DFT results

When Ir4Rh4Zn4Al3Ga (P-42m) is calculated with HSE06, the formation energy is -0.8 eV per atom.

We ran LDA on trigonal S<sub>3</sub>Se<sub>3</sub>SnTi<sub>2</sub> (P3m1) (-0.5% [1-100] uniaxial strain) and found that its density of states within about 0.2 eV of the Fermi level is 0.191 states/eV per atom.

We ran MACE-MPA-0 (machine-learned potential) on ZrPd2RuSi4 (Pm) and found that its shear modulus (Hill average) is 48.59 GPa, its Young's modulus (Hill average) is 130.0 GPa, its Poisson's ratio (Hill average) is 0.338, its longitudinal speed of sound in a polycrystal is 5.354 km/s, its transverse speed of sound in a polycrystal is 2.649 km/s and its elastic Debye temperature is 355.0 K.

We ran PET-OMat-S (machine-learned potential) on hexagonal NbSi<sub>2</sub> (biaxially strained by -1.5% in the (10-10) plane) and found that its energy relative to the unstrained cell is 8.858 meV/atom and its mean in-plane stress, positive in tension is -6.508 GPa.

We ran HSE06 on rhombohedral BrCsF<sub>6</sub> (R-3m) and found that its formation energy is -1.5 eV per atom.

We ran LDA on rhombohedral B<sub>2</sub>O<sub>6</sub>PtSr (R-3) (biaxially strained by -1.2% in the (0001) plane) and found that its calculated smallest direct gap is 2.539 eV.

We ran HSE06 on Ag3Sn (Fm-3m) (on the lattice of Pd3Sn) and found that its density of states within about 0.2 eV of the Fermi level is 0.162 states/eV per atom and its mean Fermi velocity is 16.55 10⁵ m/s.

In experiments on O2S (Aea2), the volume is 18.45 Å³/atom (143 K, diffraction). When orthorhombic O<sub>2</sub>S (Ima2) is calculated with SG4, the volume is 27 Å³ per atom.

In experiments on Al8Cu4Eu (I4/mmm), a = 8.902, c = 5.105 Å (ThMn12 type). When tetragonal Al<sub>8</sub>Cu<sub>4</sub>Eu (I4/mmm) is calculated with PBE+U, the lattice constant a is 8.876 Å and the lattice constant c is 5.200 Å.

When tetragonal As<sub>3</sub>Mg<sub>2</sub>RbZn<sub>2</sub> (P-4m2) is calculated with PBE0, the volume is 24 Å³ per atom.

When trigonal Se<sub>2</sub>Te<sub>4</sub>W<sub>3</sub> (P3m1) (-1.6% [1-100] uniaxial strain) is calculated with r2SCAN+rVV10, the electron effective mass is 0.43 electron masses.

When cotunnite-type CdF<sub>2</sub> (biaxially strained by +1% in the (010) plane) is calculated with HSE06, the longest distance from F to its first shell of neighbours is 2.351 Å and the strain normal to the (010) plane is -0.851 %.

When CaK2Se2 (P-3m1) (+1.6% biaxial strain in the (10-10) plane) is calculated with r²SCAN (remark: doubtful), the hole mass (harmonic mean over directions) is 2.562 m_e.

When cubic AlC<sub>2</sub>SnZr<sub>6</sub> (Fm-3m) (lattice fixed to that of Ti<sub>6</sub>AlSnC<sub>2</sub>) is calculated with HSE06, the density of states within about 0.2 eV of the Fermi level is 0.283 states/eV per atom.

We ran rev-vdW-DF2 on hexagonal PtRe<sub>2</sub>Se<sub>2</sub>Te<sub>4</sub> (P-6m2) and found that its magnetic moment is 0.1 μB per atom.

When trigonal Cl<sub>6</sub>CoNi (P-31m) is calculated with rev-vdW-DF2, the lattice constant a is 5.884 Å, the lattice constant c is 5.641 Å, the density is 3.243 g/cm³ and the mean distance to the nearest neighbour is 2.244 Å.

As measured, unstrained O2Ti (anatase, I41/amd) has a hole mass of 0.8 m_e (298 K). We ran GGA-PBEsol on brookite O<sub>2</sub>Ti (Pbca) (biaxially strained by +0.75% in the (001) plane) and found that its hole mass (harmonic mean over directions) is 1.494 m_e, its energy relative to the unstrained cell is 0.997 meV/atom and its mean in-plane stress, positive in tension is 2.295 GPa.

We ran r2SCAN+D3(BJ) on orthorhombic Mo<sub>2</sub>S<sub>8</sub>TiW (Imm2) and found that its lattice constant a is 3.194 Å, its lattice constant b is 24.37 Å, its lattice constant c is 5.580 Å, its density is 5.200 g/cm³, its mean distance to the nearest neighbour is 2.400 Å and its shortest distance from Mo to its first shell of neighbours is 2.406 Å.

We ran r²SCAN on D019 Co<sub>3</sub>Mo (-3% strain along [1-100], no Poisson relaxation) and found that its calculated band gap is 0.0 eV.

We ran r2SCAN+D3(BJ) on CuGaN2Se6 (P-31c) and found that its density of states within about 0.4 eV of the Fermi level is 0.304 states/eV per atom.

We ran rVV10 on triclinic C<sub>22</sub>H<sub>10</sub>Cl<sub>4</sub>N<sub>2</sub> (P-1) (external pressure of 6 GPa) and found that its electron effective mass is 1.03 electron masses.

We ran PET-MAD-S 1.6 (machine-learned potential) on P2WO6 (C2/m) (remark: without LO-TO splitting) and found that its highest zone-center phonon is 1293 cm⁻¹.

We ran BEEF-vdW on trigonal C<sub>2</sub>N<sub>2</sub>Nb<sub>3</sub>W (P3m1) and found that its formation energy is -0.6 eV per atom.

When V3Ru3Ga2 (R3m) is calculated with r2SCAN+SOC (remark: doubtful: the average over energy may be far from the value at the Fermi level itself, and can even change the other way), the density of states within about 0.2 eV of the Fermi level is 0.557 states/eV per atom.